Ca4SiBr4 (#12)
functional: hybrid DFT (HSE06)
calculated energy gap: 0.97 eV

Ag2CuF4 (#65)
functional: r2SCAN+U
calculated energy gap: 0.08 eV

ordered SrI0.5Br1.5 (#166)
functional: hybrid DFT (HSE06)
calculated energy gap: 5.09 eV

HfO(SO4) (#15)
functional: DFT (r2SCAN)
calculated energy gap: 5.16 eV

BaGeTe3 (C2/m)
functional: hybrid DFT (HSE06)
calculated energy gap: 1.00 eV

UPu4O10 (#87)
functional: hybrid DFT (HSE06)
calculated energy gap: 0.66 eV

NiGa2O4 (Imma)
functional: GW (G0W0 from r2SCAN)
calculated energy gap: 3.00 eV
expt.: NiGa2O4 (alloy, Fd-3m): band gap 3.8 eV (film, spectroscopic ellipsometry)

Ba3LaHf2O9 (#164)
functional: hybrid DFT (HSE06)
calculated energy gap: 0.00 eV

Sm3BeCrS7 (#173)
functional: hybrid DFT (HSE06)
remark: 4f levels left out
calculated energy gap: 2.10 eV

CrFe5 (#65)
functional: DFT (r2SCAN)
calculated energy gap: 0.00 eV

NaLaS2 (#166)
functional: hybrid DFT (HSE06)
calculated energy gap: 3.33 eV

NaCa2AcS4 (#10)
functional: hybrid DFT (HSE06)
calculated energy gap: 2.72 eV

Li3PtIn3O8 (#166)
functional: DFT (r2SCAN)
calculated energy gap: 2.69 eV

La7Br12Cl (#148)
functional: r2SCAN+rVV10
calculated energy gap: 0.17 eV

CaNTe (#14)
functional: r2SCAN+rVV10
calculated energy gap: 1.73 eV

Cs3AcNp2Te6 (C2/m)
functional: r2SCAN+rVV10
calculated energy gap: 0.99 eV